DFT results

HSEsol predicts that monoclinic Zn2CdSSe2 [Cm, #8] has a calculated bandgap energy of 2.0 eV.
PBEsol+DMFT gives monoclinic VSeCl [C2/m, #12] (constrained to the VSCl lattice) a calculated bandgap energy of 0.0 eV.
DFT-PBEsol predicts that monoclinic Nb2Ca3O8 [C2/m, #12] has a calculated bandgap energy of 4.0 eV.
r²SCAN+rVV10 predicts that triclinic NiTeSe4 [P-1, #2] has a calculated bandgap energy of 0.0 eV.
rSCAN gives orthorhombic SnHgPb2S4 [Pmm2, #25] a calculated bandgap energy of 0.0 eV.
WC predicts that trigonal W3V2TaC3 [P3m1, #156] (constrained to the TaNb2W3C3 lattice) has a calculated bandgap energy of 0.0 eV.
AM05 predicts that ZrGeO4 [Cmmm] (+1.6% biaxial strain in the (010) plane) has a calculated bandgap energy of 1.2 eV.
HISS gives tetragonal CaGeN [P4/nmm, #129] (under uniaxial strain of +3% in the [001] direction, other dimensions fixed) a calculated bandgap energy of 0.0 eV.
HSE12 predicts that trigonal ZrLiNaF6 [P312, #149] has a calculated bandgap energy of 9.9 eV.
HISS+SOC gives cubic Sr4As [Pm-3m, #221] a calculated bandgap energy of 0.0 eV.
GLLB-SC gives trigonal SiGe [P3m1, #156] (at 4.5 gigapascals) a calculated bandgap energy of 0.8 eV. As measured, Si0.5Ge0.5 (alloy, amorphous) has an optical gap of 1.45 eV (film, hydrogenated a-Si,Ge:H, about 50 at.% Ge, glow discharge, Tauc plot).
DD-r²SCANH predicts that monoclinic Al2SiGeTe6 [Cm, #8] has a calculated bandgap energy of 1.8 eV.
hybrid DFT (HSE06) gives trigonal VRuTa3N5 [P3m1, #156] a calculated bandgap energy of 0.0 eV.
DFT (r2SCAN) gives tetragonal Be2STe [I-42d, #122] (under biaxial strain of +1.2% in the (001) plane) a calculated bandgap energy of 2.5 eV.
B1WC predicts that tetragonal Pt2TiZrSi2 [P-4m2, #115] (under biaxial strain of -0.8% in the (100) plane) has a calculated bandgap energy of 1.9 eV.
LC-ωPBE predicts that anhydrite (CaSO4) [Cmcm] (+1.6% uniaxial strain along [100], other dimensions held) has a calculated bandgap energy of 13.8 eV.
DFT (r2SCAN) gives trigonal AgPt2B [P-3m1, #164] a calculated bandgap energy of 0.0 eV.
HISS gives In2Sb2Te5Se [Pm] (remark: doubtful) a calculated bandgap energy of 0.4 eV.
B1WC predicts that VPtGa [F-43m] has a calculated bandgap energy of 1.1 eV.
r²SCAN+SOC gives CaPdP [P63/mmc] a calculated bandgap energy of 0.0 eV.
HISS predicts that rhombohedral Ga3InSb2As2 [R3m, #160] (remark: doubtful) has a calculated bandgap energy of 0.4 eV.
HSEsol predicts that tetragonal Bi2Cd4O [I4/mmm, #139] has a calculated bandgap energy of 0.0 eV.
DFT (LDA) predicts that InCu [Cmcm] has a calculated bandgap energy of 0.0 eV.
r²SCAN+D3(BJ) predicts that monoclinic SnCu4SiS6 [Cm, #8] (under biaxial strain of -2.4% in the (001) plane) has a calculated bandgap energy of 0.6 eV. In experiments on unstrained Cu2Sn0.5Si0.5S3 (alloy, Cc), the band gap is 1.4 eV.
AM05 predicts that Al6As5N [P31m] has a calculated bandgap energy of 0.8 eV.
optPBE-vdW predicts that rhombohedral Al4CoLaGe2 [R-3m, #166] has a calculated bandgap energy of 0.0 eV.
hybrid DFT (HSE06) gives Hf5TiSn2 [I4/mmm] a calculated bandgap energy of 0.0 eV.
PBEsol+U+SOC gives tetragonal NiEuGe3 [I4mm, #107] a calculated bandgap energy of 0.0 eV. Experimentally, it has a band gap of 0 eV (metallic, no gap).
DFT (r2SCAN) gives trigonal Al2YSc3N6 [P-3m1, #164] a calculated bandgap energy of 0.5 eV.
DFT (r2SCAN) predicts that monoclinic Pt5Ag [C2/m, #12] has a calculated bandgap energy of 0.0 eV.
hybrid DFT (HSE06) predicts that LaOH [F-43m] has a calculated bandgap energy of 4.8 eV.
DFT (LDA) predicts that cassiterite (stannic oxide) (+2.4% strain applied along the [001] axis) has a calculated bandgap energy of 1.0 eV. In the lab, unstrained SnO2 (rutile, P42/mnm) shows a band gap of 3.7 eV (0 K).